| Crystal | Space group | System | Theory | Remark | Result | experiment |
|---|---|---|---|---|---|---|
| H$_{3}$SBr | R3m, #160 | - | r²SCAN+D4 | - | V/N 15.1 Å³/atom | - |
| LaGaZn | C2/m, #12 | - | vdW-DF-cx | doubtful: it includes the strain energy of another functional's geometry | ΔE$_{f}$ -0.57 eV atom⁻¹ | - |
| CaAgCuSi$_{2}$ | I$\bar{4}$m2, #119 | P = 3 GPa | r2SCAN meta-GGA | - | calculated band gap E$_{g}$ 0.00 eV | - |
| TiAg | Pmma, #51 | (010)-plane biaxial strain: -1.2% | EAM (force field) | - | V/N 17.5 Å³/atom | unstrained TiAg (P4/mmm): volume = 17.17 Å³/atom (diffraction) |
| CsBaCO$_{3}$F | P$\bar{6}$m2, #187 | - | DFT (PBEsol) | - | incompressibility 41 GPa | - |
| Al2PSb | P3m1 | - | r2SCAN meta-GGA | - | frequency of the lowest Γ-point optical mode (negative values denote imaginary frequencies) 76.23 1/cm; average lattice thermal conductivity at room temperature 36.70 W/(m·K); lattice thermal conductivity perpendicular to the c axis at room temperature 42.41 W/(m·K); phonon thermal conductivity along the c-axis at room temperature 25.29 W/(m·K); orientation-averaged phonon thermal conductivity at room temperature for isotopically pure material 37.60 W/(m·K) | - |
| SnPtO4 | P2/m | - | PET-OMAD-S (machine-learned potential) | - | incompressibility 205 GPa | - |
| ZnScSe$_{2}$ | P4/mmm, #123 | - | r2SCAN meta-GGA | - | electronic DOS in a window of about ±0.2 eV centered on the Fermi energy 0.418 states/eV per atom; average Fermi velocity 6.275 10⁵ m/s; direction-averaged Drude plasma frequency 4.900 eV; in-plane Drude plasma frequency 5.330 eV; ħω_p,c 3.898 eV; bulk resistivity × MFP, directional mean 14.31 10⁻¹⁶ Ω m² | - |